Computed values

rev-vdW-DF2 predicts that Hf4ZrTiS2Se10 (P1) (remark: doubtful: the cells may differ in a second way, such as a distortion that only some of them made, so their differences needn't come from the stated change) has a calculated minimum direct band gap of 0.347 eV.

rev-vdW-DF2 gives In2GaSe2S (P3m1) an E_f of -0.53 eV/atom.

GLLB-SC predicts that Ca4Cd2As2BiSb (Cm) has a m_h* (harmonic average over directions) of 0.362 m_e.

PBEsol+DMFT predicts that TiPd2Co (P4/mmm) (on the lattice of HfPd2Co) has a largest persistent d-electron local moment in the paramagnet of 0.854 μB, a maximum short-time (τ = 0) d-shell moment of 1.623 μB and a quasiparticle mass enhancement of 2.321.

r2SCAN meta-GGA predicts that Ag2P2S7 (C2/m) has a mean atomic volume of 22.7 Å³ per atom.

HSE06 hybrid DFT gives KLi2LaBi2 (P-3m1) an E_f of -0.84 eV/atom.

HSE06 hybrid DFT predicts that Zn3STe2 (C222) has a calculated band gap of 1.20 eV.

r2SCAN meta-GGA gives Sn4Si9C (Cm) (+1.6% uniaxial strain along [001]) a mean atomic volume of 21.9 Å³ per atom.

LAK gives PbTi2HfO6 (Fm-3m) (at 8 GPa) (remark: doubtful) a density of states within about 0.2 eV of the Fermi energy of 0.316 states/eV per atom and a maximum local spin moment of 1.020 μB.

r2SCAN+D3(BJ) gives BiIn2GaTe6 (Cm) a mean atomic volume of 33.0 Å³ per atom.

HSE06 hybrid DFT predicts that TiCr2AlC2 (P63/mmc) (remark: doubtful) has a stiffness matrix element C44 of 95.40 GPa, a Poisson's ratio (Hill) of 0.212, a longitudinal wave velocity of the polycrystalline aggregate of 8.048 km/s, a shear sound speed (polycrystalline) of 4.867 km/s and an elastic-constant Debye temperature T_D of 709.5 K.

DFT (PBEsol) gives Gd4PtHg2Ga (Pmmm) (-1.5% uniaxial strain along [010]) (remark: without LO-TO splitting) a highest-frequency Γ mode without LO–TO splitting of 149 cm^-1.

DFT-LDA gives CrCo2B4 (Immm) a density of states within about 0.2 eV of the Fermi energy of 0.403 states/eV per atom.

r2SCAN+D3(BJ) gives AsSe (C2/c) (at 4.5 GPa) a mean atomic volume of 22.9 Å³ per atom. Experimentally, AsSe (P21/c) at ambient pressure has a volume of 26.63 Å³/atom (diffraction).

r2SCAN meta-GGA gives MnAlB (C2/m) (+1.2% biaxial strain in the (001) plane) a longest Al bond length in the first coordination shell of 2.170 angstrom and a lattice strain Δd/d_0 of the (001) planes of -0.957 %.

DFT (PBEsol) predicts that KSbF6 (Fm-3m) has a calculated band gap of 5.37 eV.

MEAM (force field) gives α-TiPt (-2% biaxial strain in the (100) plane) a mean atomic volume of 15.4 Å³ per atom. Experiment gives unstrained TiPt (Pm-3m) a volume of 16.26 Å³/atom (diffraction).

r2SCAN meta-GGA gives Mn2Co21B6 (Fm-3m) a density of states within about 0.4 eV of the Fermi energy of 0.925 states/eV per atom, a spin polarisation near the Fermi level of -54.40 % and a maximum local spin moment of 3.546 μB.

r2SCAN meta-GGA predicts that CdHfF6 (P4/mmm) (-0.75% biaxial strain in the (001) plane) has a real refractive index (193 nm) of 1.619 and an optical extinction coefficient at a wavelength of 193 nm of 0.150.

WC gives FeIr4In3 (P4/mmm) a net magnetization of 0.52 Bohr magnetons per atom.

B3PW91 gives CuGaTeS (Cc) (-1% biaxial strain in the (001) plane) a calculated band gap of 1.96 eV.

mBEEF gives Co7Ni2Cu (P3m1) (at 12 GPa) a density of states within about 0.2 eV of the Fermi energy of 0.627 states/eV per atom, a spin polarisation near the Fermi level of -59.07 % and a maximum local spin moment of 1.798 μB.

BEEF-vdW predicts that Y2ScNi9 (R-3m) (at 1.5 GPa) has a density of states within about 0.4 eV of the Fermi energy of 0.969 states/eV per atom, a spin polarisation near the Fermi level of -5.64 % and a maximum local spin moment of 0.072 μB.

r2SCAN meta-GGA predicts that ordered IrNiGe1.5Si0.5 (Pm) has a mean atomic volume of 14.4 Å³ per atom.

BLYP gives Bi3RuMn2O9 (C2/m) a density of states within about 0.4 eV of the Fermi energy of 0.368 states/eV per atom, a spin polarisation near the Fermi level of -3.57 % and a maximum local spin moment of 3.477 μB.

SCAN predicts that NiAs-type ZrTe (P63/mmc) (remark: doubtful) has an average Fermi velocity of 3.752 10⁵ m/s.

r2SCAN meta-GGA gives CaMgCo2Si2 (P-3m1) (at 9 GPa) a density of states within about 0.2 eV of the Fermi energy of 0.313 states/eV per atom, a spin polarisation near the Fermi level of 30.47 % and a maximum local spin moment of 0.545 μB.

mBEEF predicts that TiAlMo12 (P2/m) has a calculated band gap of 0.00 eV.

SevenNet-l3i5 (machine-learned potential) gives ordered Hf0.5ZrTi0.5N (Pm) a frequency of the lowest Γ-point optical mode (negative values denote imaginary frequencies) of 35.75 cm^-1.

r2SCAN meta-GGA predicts that Ru3Ga (Pm-3m) has a stiffness matrix element C44 of 75.42 GPa, a Poisson's ratio (Hill) of 0.410, a longitudinal wave velocity of the polycrystalline aggregate of 5.411 km/s, a shear sound speed (polycrystalline) of 2.114 km/s and an elastic-constant Debye temperature T_D of 297.5 K.

rev-vdW-DF2 predicts that Sc2OIBr (C2/m) (on the lattice of Y2OIBr) has a calculated band gap of 0.00 eV.

DFT (PBEsol) gives Pb2HgSSe2 (Cmc21) a mean atomic volume of 27.1 Å³ per atom.